crystal	space group	system	theory	remark	volume [Å3/atom]	observed
HfZrO4 (hafnium zirconate)	Pc, No. 7	-0.8% equibiaxial strain in (001)	PBE	-	11.3	-
BiSbTe3	R3m, No. 160	-	SevenNet-l3i5+D3(BJ) (machine-learned potential)	-	32.5	-
Ga3PAs2	I-4m2, No. 119	-	PBEsol	-	21.8	-
TiAl (titanium monoaluminide)	P-6m2, No. 187	-	PET-OMat-S (machine-learned potential)	-	16.6	-
Zn2SSe	P3m1	-0.75% uniaxial strain along [11-20]	PET-OMat-S (machine-learned potential)	-	21.8	-
LuGaSb	Imma, No. 74	-	MACE-MPA-0 (machine-learned potential)	doubtful: it relaxed to a cell whose proportions differ from the given one's by over 8%	25.6	-
hcp copper	P6_3/mmc, No. 194	+1% equibiaxial strain in (0001)	PET-OMAD-S (machine-learned potential)	-	11.5	unstrained Cu (Fm-3m): volume = 11.60 Å³/atom (diffraction)
CdZn3O4	R3m, No. 160	-	PBEsol	-	12.8	-
GaAlP2	Cm, No. 8	-0.8% equibiaxial strain in (001)	PET-MAD-S 1.6 (machine-learned potential)	-	20.2	-
Sc2TiSiO7	Cm, No. 8	-	rigid-ion Morse (force field)	-	12.5	-
willemite-II Si3N4	I-43d	-	MACE-MPA-0+D3(BJ) (machine-learned potential)	-	9.6	Si3N4 (P63/m): volume = 10.39 Å³/atom (200 K, diffraction)
NiMn	P4/mmm	-	MEAM (force field)	-	11.7	volume = 11.89 Å³/atom (diffraction)